{"compound": "stannous monofluorophosphate", "space_group": "#62", "method": "r2SCAN+rVV10", "volume [Å³/atom]": 16, "experimental value": "SnPO3F (P21/c): volume = 14.88 Å³/atom (diffraction)"}
{"compound": "InNaSi₂O₆ clinopyroxene", "method": "HSE06", "volume [Å³/atom]": 12, "experimental value": "volume = 11.59 Å³/atom (diffraction)"}
{"compound": "OsTcNb₂", "space_group": "#225", "method": "r2SCAN", "volume [Å³/atom]": 16}
{"compound": "RuMgSb", "space_group": "#216", "method": "r2SCAN", "volume [Å³/atom]": 20}